1. PdFeOTe (P4/nmm, no. 129): PBEsol+SOC density of electronic states g(E) within roughly 0.2 eV on either side of the Fermi level 0.795 states/eV per atom, maximum spin magnetic moment on a single atom 2.818 μ_B, highest atom-resolved orbital moment mL in absolute value 0.077 μ_B
2. SrLi2SiTe4 (I222, no. 23): HSE calculated lowest direct bandgap 1.310 eV, harmonic average of the effective mass of holes over crystal directions 0.447 mₑ
3. Rb2KTlI4 (P2/m, no. 10): PET-OMat-S (machine-learned potential) volume 49 Å3/atom
4. Cs3Rb3Zn2HgTe3 (Imm2, no. 44): GGA-PBEsol (remark: doubtful) harmonic average of the effective mass of holes over crystal directions 1.291 mₑ
5. ordered Mg0.5Zn0.5O (R3m, no. 160): r²SCAN volume 12 Å3/atom
6. GdYMn2Fe2Si4 (C222, no. 21): HSE (remark: doubtful) E_form -0.6 eV/atom
7. MoSnSSe3 (P3m1, no. 156), at a pressure of 1.5 GPa: DFT-LDA calculated E_gap 0.0 eV
8. SrZnSn (P63/mmc): TASK calculated E_gap 0.0 eV
9. PdAgZn2 (Fm-3m, no. 225): PET-OMAD-S (machine-learned potential) E_form -0.3 eV/atom
10. SrZnP (C2/m, no. 12): r²SCAN electron band mass 0.46 mₑ
11. ZnTi2Mo (P4/mmm, no. 123): r²SCAN ρλ along the c-axis 12.34 10⁻¹⁶ Ω m²
12. xenotime-type LuPO4, uniaxial strain ε = +1.5% along [001]: GGA-PBEsol (remark: without LO-TO splitting) ω_max(Γ) 1040 1/cm; vs measured: unstrained LuPO4 (I41/amd): highest zone-centre phonon 1067 cm⁻¹ (295 K, micro-Raman)
13. WN2 (P6422): GGA-PBEsol (remark: doubtful) static relative permittivity 23
14. Ti3InN (Pm-3m, no. 221), (001) plane strained biaxially by +2%, remaining dimensions unchanged: vdW-DF3-opt1 lowest zone-centre optic mode frequency (negative when imaginary) 159.4 1/cm
15. ordered CrTe1.25Se0.75 (R3, no. 146): DFT-LDA (remark: doubtful: it includes the strain energy of another functional's geometry) mixing enthalpy with respect to Pa-3 CrSe2 and Pa-3 CrTe2 32.13 meV atom⁻¹
16. W2IrNi (Pmm2, no. 25): PET-OMat-S (machine-learned potential) (remark: without LO-TO splitting) ω_max(Γ) 214 1/cm
17. TaMoNb4W6 (I4/mmm): GGA-PBEsol aggregate compressional wave velocity VP 5.188 km s⁻¹, transverse wave speed cT in a polycrystalline solid 2.650 km s⁻¹, elastic Debye temperature θD 348.4 K
18. SrNiSeO6 (P312, no. 149), at a pressure of 4 GPa: DFT-LDA volume 11 Å3/atom
19. PtSi (P4/nmm, no. 129): MS2 density of electronic states g(E) within roughly 0.2 eV on either side of the Fermi level 0.123 states/eV per atom
20. CuAgAl2O4 (P-3m1, no. 164), superlattice, 2/2 stacking: PET-OMat-S (machine-learned potential) average lattice thermal conductivity at room temperature 27.71 W/(m·K), phonon thermal conductivity κph in the plane normal to c at room temperature 32.13 W/(m·K), c-axis lattice thermal conductivity at room temperature 18.85 W/(m·K), isotopically pure lattice thermal conductivity κ_pure at room temperature, averaged over x, y and z 27.97 W/(m·K)
21. SrNi2As2 (P-3m1, no. 164): r²SCAN lattice constant a 3.972 Å, unit-cell edge length c 7.035 Å, theoretical density 6.129 g cm⁻³, average nearest-neighbour interatomic distance 2.439 Å
22. CrTiSi3C5 (P3m1), -1% biaxial strain in the (0001) plane: PBEsol+DMFT largest lasting magnetic moment of any d shell in the paramagnetic regime 1.761 μ_B, largest instantaneous d-electron local moment 2.399 μ_B
23. In2BNP2 (Cm, no. 8): r²SCAN volume 17 Å3/atom
24. YInGaAlN4 (Pm, no. 6): HSE theoretical density 5.500 g cm⁻³, average nearest-neighbour interatomic distance 1.985 Å, lattice constant a 4.535 Å, unit cell dimension b 3.373 Å, unit-cell edge length c 7.035 Å, β angle of the conventional unit cell 90.09 deg
25. ordered YAgSe1.5S0.5 (Cm, no. 8), at a pressure of 2 GPa: r²SCAN lowest zone-centre optic mode frequency (negative when imaginary) 48.78 1/cm, average high-frequency dielectric constant 7.014, directionally averaged long-wavelength refractive index 2.648
26. MnAl5 (P-62m, no. 189), (0001) plane strained biaxially by +1.5%, remaining dimensions unchanged: GGA-PBEsol (remark: without LO-TO splitting) ω_max(Γ) 405 1/cm
27. TiVPd2Si4 (P4/mmm, no. 123): PET-MAD-S 1.6 (machine-learned potential) (remark: without LO-TO splitting) ω_max(Γ) 335 1/cm
28. NdInOSe2 (P4/nmm): mTASK magnetic moment 0.6 μB/atom
29. MoSi5C6 (P3m1): MS-PBEl E_form -0.1 eV/atom
30. MgScAlS4 (Imma): PET-OMAD-S (machine-learned potential) Voigt–Reuss–Hill shear modulus 38.79 GPa, E_VRH 100.5 GPa, VRH Poisson's ratio 0.295, aggregate compressional wave velocity VP 7.016 km s⁻¹, transverse wave speed cT in a polycrystalline solid 3.785 km s⁻¹, elastic Debye temperature θD 466.0 K
31. CaCdAsH (P63mc, no. 186), uniaxial strain ε = +1% along [11-20]: B1WC calculated lowest direct bandgap 2.001 eV, E(ε) − E(0) 0.503 meV atom⁻¹, axial stress under uniaxial loading (tensile positive) 0.875 GPa
32. B2CS (I-42d, no. 122): r²SCAN E_form -0.3 eV/atom